Computed values

Q: What does revPBE+D3 give for tetragonal barium tungstate?
A: The bulk modulus is 56 GPa.
In the lab, it shows a bulk modulus of 52 GPa (scheelite, 300 K, powder x-ray diffraction under pressure).

Task: estimate the r2SCAN result for ZnSO4·7H2O (space group P212121).
Answer: bulk modulus 28 GPa

Task: estimate the PBE result for zircon-type lutetium phosphate.
Answer: bulk modulus 141 GPa
As measured, it has a bulk modulus of 169.3 GPa (Hill average of elastic constants measured by Brillouin scattering).

Task: estimate the optB86b-vdW, under hydrostatic pressure result for iron oxychloride (space group No. 59).
Answer: bulk modulus 30 GPa
When it is measured, the bulk modulus is 45 GPa (FeOCl type, 6 K, XRD equation of state).

Task: estimate the r2SCAN0 result for CaB6 (space group Pm-3m).
Answer: bulk modulus 159 GPa
As measured, it has a bulk modulus of 170 GPa (powder, synchrotron XRD in a diamond anvil cell at room temperature).

Task: estimate the LDA result for Fe3Al2Si3O12 (space group No. 230).
Answer: bulk modulus 185 GPa
As measured, it has a bulk modulus of 168.3 GPa (almandine garnet, powder, 298 K, isothermal, K0' fixed at 4, X-ray compression).

Q: What does RPA give for cubic Laves phase CaAl2 (r2SCAN-optimized structure)?
A: The bulk modulus is 60 GPa.
Measurements on it find a bulk modulus of 47 GPa.

Q: What does r2SCAN give for Cs2W3O9(TeO3) (space group No. 173)?
A: The bulk modulus is 58 GPa.

Q: What does r2SCAN+D3 give for V2GeC MAX phase?
A: The bulk modulus is 206 GPa.
In the lab, V2GeC (P63/mmc) shows a bulk modulus of 165 GPa (MAX phase).

Q: What does revTPSS give for beryllium carbide (space group No. 225)?
A: The bulk modulus is 200 GPa.

Task: estimate the revPBE+D3 result for alpha-tin monoselenide.
Answer: bulk modulus 38 GPa
Measurements on SnSe (Pnma) find a bulk modulus of 39.8 GPa (GeS-type orthorhombic (Phase I), powder, 300 K, EOS fit to synchrotron XRD P-V data).

Task: estimate the r2SCANh result for rock-salt RbF (space group Fm-3m).
Answer: bulk modulus 31 GPa
Experimentally, it has a bulk modulus of 27.72 GPa (NaCl structure, 298 K, from single-crystal elastic constants).